First-principles data

Cd5Hg2S6Se (Imm2), +2% uniaxial strain along [100] by PET-OMat-S (machine-learned potential) => volume per atom 27 Å^3/atom
triclinic AlGa₃In₂P₂As₄ (#1) by SCAN+rVV10 => volume per atom 23 Å^3/atom
trigonal Sn₂PbSe₂Te (#156) by r²SCAN (remark: doubtful: the cell may not be fully relaxed) => unit-cell edge length c 10.72 Å, mean nearest-neighbour (NN) spacing 3.056 Å
monoclinic La₄S₂TeSeH₄ (#12) by r²SCAN => hole effective mass (harmonic mean over directions) 0.758 m0, maximum phonon frequency at Γ (simulation cell) 1061 cm-1, excess enthalpy over a mechanical mixture of P3̄m1 La₂STeH₂ and P3̄m1 La₂SSeH₂ 11.12 meV/atom
trigonal MoTiGeC₃ (#156) by PET-OMat-S (machine-learned potential) => G_VRH 55.08 GPa, E_VRH 148.4 GPa, C11 288.1 GPa, C12 158.4 GPa, C13 119.4 GPa, C33 167.6 GPa
tetragonal Cu₃Ag₅ (#123), uniaxial strain ∥ [110]: +1.5%, transverse dimensions constant by EAM (force field) => lowest zone-center optical phonon frequency (negative if imaginary) 48.81 cm-1
rhombohedral ordered Cd₀.₈Zn₀.₂S₀.₂Te₀.₈ (#160) by r²SCAN => hole effective mass (harmonic mean over directions) 0.251 m0
trigonal ordered Sn₀.₂₅Si₀.₇₅ (#156), at 1 GPa by r2SCANh => theoretical energy gap 0.5 eV
Ta2NbN3 (Amm2) by r²SCAN => enthalpy of formation -1.3 eV atom⁻¹
triclinic ordered CdS₀.₂₅Te₀.₃₇₅Se₀.₃₇₅ (#1) by vdW-DF-C09 => volume per atom 30 Å^3/atom
Ti2TaMo3 (Cmmm), +1% uniaxial strain along [100] by EAM (force field) (remark: without LO-TO splitting) => highest optical phonon frequency at Γ 277 cm-1
Cd2Mg2SSe3 (P3m1) by r2SCAN+D3(BJ) => lowest zone-center optical phonon frequency (negative if imaginary) 30.23 cm-1, relative permittivity εr (electronic contribution, averaged over directions) 4.997, directionally averaged long-wavelength refractive index 2.235
HfPtGe (Pnma) by r²SCAN => volume per atom 17 Å^3/atom
trigonal ordered In₀.₅Ga₀.₅P₀.₂₅As₀.₇₅ (#156), +1.2% axial strain in the [0001] direction by r²SCAN => average lateral strain -0.236 %
kesterite SnZnCu₂S₄, -3% axial strain in the [001] direction by GGA-PBEsol (remark: doubtful: differences from other cells or methods may come from unequal k-meshes, smearings or other settings) => average lattice thermal conductivity at 300 K 12.46 W/m·K, in-plane (⊥ c) lattice thermal conductivity at 300 K 12.81 W/m·K, c-axis lattice thermal conductivity at 300 K 11.77 W/m·K, directionally averaged lattice thermal conductivity at 300 K without isotope scattering 12.72 W/m·K [lab value: unstrained SnZnCu2S4 (I-4): thermal conductivity = 5.1 W/(m K) (single crystal, 295 K, 3-omega method), thermal conductivity = 4.72 W/(m K) (300 K)]
rhombohedral PbCs₂S₂O₈ (#166) by DFT-LDA => volume per atom 15 Å^3/atom
monoclinic InTlRb₂Te₂ (#6) by PET-OMat-S (machine-learned potential) => elastic Debye temperature θD 82.89 K
orthorhombic Pd₇NiFe (#42) by HSE => theoretical energy gap 0.0 eV
V4NiPd (Cmmm), +3% biaxial strain in the (001) plane by HSE => theoretical energy gap 0.0 eV
beta-NaFeO2-type MgSiN₂, biaxial ε∥ = -0.8%, (001) plane by r²SCAN => volume per atom 10 Å^3/atom
alpha′-FeCo, (110) in-plane biaxial strain of +2.4%, no out-of-plane cell relaxation by GGA-PBEsol => average DOS within approximately ±0.2 eV of the Fermi level 0.770 states/eV per atom, Fermi-surface average of vF 3.743 10⁵ m/s, spin polarization near EF -59.11 %, largest atomic spin magnetic moment 2.821 μ_B, E_strained − E_unstrained 19.88 meV/atom, average of the two in-plane principal stresses (tension taken as positive) 11.33 GPa [lab value: unstrained FeCo (Pm-3m): ordered moment = 2.8 μB (for Fe, ordered alloy, approximate, neutron diffraction and magnetization)]
rhombohedral Al₅Ga₂As₂Sb₅ (#160), -1.2% axial strain in the [0001] direction by GGA-PBEsol => E_strained − E_unstrained 1.226 meV/atom, stress along the uniaxial loading direction (positive for tension) -1.203 GPa
tetragonal Al₂Zn₂Gd (#139) by GGA-PBEsol => lowest zone-center optical phonon frequency (negative if imaginary) 88.85 cm-1
monoclinic Sc₂H₂O₂SeS (#6) by SevenNet-0 (machine-learned potential) => volume per atom 16 Å^3/atom
trigonal Cd₂Au₂YMg (#164) by AM05 => average DOS within approximately ±0.2 eV of the Fermi level 0.489 states/eV per atom
rhombohedral CeAg₂CsCl₆ (#146), same cell size and shape as CsNa₂CeCl₆ by MACE-MPA-0 (machine-learned potential) => lowest zone-center optical phonon frequency (negative if imaginary) -48.18 cm-1
tetragonal LaKF₄ (#123) by GGA-PBEsol => enthalpy of formation -3.7 eV atom⁻¹
CaGa2Se2Te2 (C2) by r2SCANh => theoretical smallest direct gap 2.824 eV
tetragonal BiSrLi (#129) by PET-OMat-S (machine-learned potential) => volume per atom 30 Å^3/atom
tetragonal SnGa₄Sb₂Te (#121) by PBEsol+D3(BJ) => theoretical energy gap 0.2 eV
rhombohedral Sn₂PbSrO₆ (#146), -0.8% axial strain in the [0001] direction by GGA-PBEsol => volume per atom 15 Å^3/atom
cubic ordered Mg₀.₅Zn₀.₅KF₃ (#225) by evGW0@r2SCAN => theoretical smallest direct gap 11.06 eV